First-principles data

With DFT (PBEsol), we obtain for CrB-type NiB a lattice constant a of 2.897 Å, a lattice constant b of 7.311 Å, a lattice constant c of 2.969 Å, a density of 7.343 g/cm³, a mean distance to the nearest neighbour of 1.935 Å and a shortest distance between two atoms of 1.788 Å. As measured, NiB (Cmcm) has a = 2.93 Å (oC8, on the paper's own axes) and a density of 7.13 g/cm³ (CrB type).
With DFT (PBEsol), we obtain for TiGeN₂O in Cc a volume of 15.5 Å³/atom.
Calculations on the zinc-blende AlAs (110) surface in F4̄3m (slab thickness = 10.1 Å) with HSE06@PBE yield a calculated band gap of 1.44 eV. As measured, bulk AlAs (F-43m) has a band gap of 2.16 eV.
Calculations on the AgCu₃O₂ (0001) surface in R3̄m (slab thickness = 12.5 Å) with DFT-LDA (remark: doubtful: it includes the strain energy of another functional's geometry) yield a surface energy of 0.53 J/m2.
Calculations on a free-standing 2D crystal of beta-MoTe₂ (1-layer-thick film) with r2SCAN+rVV10 (remark: doubtful: the average over energy may be far from the value at the Fermi level itself, and can even change the other way) yield a density of states within about 0.2 eV of the Fermi level of 0.176 states/eV per atom.
Calculations on the WC-type NbN (112̄0) surface (slab thickness = 7.3 Å) with DFT (PBE) (remark: doubtful: it includes the strain energy of another functional's geometry) yield a surface energy of 3.04 J/m2.
Calculations on a neutral As antisite on the Ga site (As_{Ga}) (site 4 of 5) in Ga₅PAs₄ in Cm (30-atom cell, μ_i = μ_i(pure element)) with DFT (PBE) (remark: doubtful) yield a formation energy of 2.01 eV.
Calculations on a neutral Al-on-Ga antisite (next to 3 As and 1 P) in Ga2AlP2As in P3m1 (24-atom cell, from the pure elements) with DFT (PBEsol) yield a formation energy of -0.24 eV.
Calculations on the (010) surface of CoAs in Pnma (7.0 Å film) with SevenNet-l3i5 (machine-learned potential) yield a surface energy of 1.16 J/m2.
Calculations on a free-standing 2D crystal of Ta₂Mo₂Se₅S₃ with PET-OMat-S (machine-learned potential) yield a formation energy of -0.83 eV/atom.
Calculations on a neutral C interstitial (Cᵢ) in Mo₃TlTe₃ in P6₃/m (calculated in a cell of 28 atoms) with DFT (PBEsol) yield a largest shift of a host atom of 0.135 Å.
With DFT (PBE), we obtain for a neutral Se antisite on the Pt site (Se_{Pt}) in a sheet of SnPtTeSSe₂ (calculated in a cell of 36 atoms) (remark: doubtful) an ionization energy of 5.41 eV.
With PBEsol+D3(BJ), we obtain for AlInGa2P4 in I-42m a calculated widest gap near the Fermi level of 1.470 eV and a calculated gap between filled and empty levels of 1.470 eV.
Calculations on a (101̄1) surface slab of LaGa₂ (thickness ≈ 9 Å, Pd substituted for the outermost Ga) with DFT (PBE) yield a mean distance to the nearest neighbour of 2.709 Å, a height between the outermost atoms of 6.092 Å and a distance from a replaced site to the nearest atom of the rest of the film of 2.497 Å.
With DFT (PBE), we obtain for the RuIr₆ (100) surface in C2/m (slab thickness = 4.2 Å) a density of states within about 0.2 eV of the Fermi level of 1.665 states/eV per atom.
Calculations on the PtSb₂ (101̄0) surface in P3̄m1 (slab thickness = 6.9 Å) with DFT (PBE) yield a mean distance to the nearest neighbour of 2.639 Å, a distance between the film's outermost nuclei of 5.568 Å and a shortest distance between two atoms of 2.629 Å.
With DFT (PBE), we obtain for the CoCuGeSi (010) surface in Pmn2₁ (slab thickness = 5.6 Å) a mean distance to the nearest neighbour of 2.349 Å, a distance between the film's outermost nuclei of 4.889 Å and a shortest distance between two atoms of 2.261 Å.
Calculations on the TiNbO₄ (010) surface in Cmmm (slab thickness = 10.2 Å) with DFT (PBEsol) yield a work function of 4.34 eV.
Calculations on a free-standing 2D crystal of GeTe₃S in Cm (1-layer-thick film) with rev-vdW-DF2 (remark: doubtful) yield a work function of 5.11 eV.
With PBE+D3(BJ), we obtain for a sheet of WTe2 in Pmn21 (1 layer) a work function of 4.34 eV. As measured, WTe2 (Pmn21) has a work function of 4.9 eV ((001) face, laser ARPES).
Calculations on Ga2NAs in R3m with DFT-LDA yield a density of states within about 0.2 eV of the Fermi level of 0.148 states/eV per atom.
With DFT-LDA, we obtain for rock-salt AlN (remark: doubtful: it includes the strain energy of another functional's geometry) a formation energy of -1.86 eV/atom. Experiment gives AlN (wurtzite, P63mc) a formation enthalpy of -318.4 kJ/mol (300 K).
With DFT (PBEsol), we obtain for Hf₄TiCrC₂N₄ in Amm2 a volume of 11.0 Å³/atom.
Calculations on the Rh₂Sn (100) surface in Pnma (slab thickness = 11.0 Å) with PET-OMAD-S (machine-learned potential) yield a surface energy of 1.73 J/m2.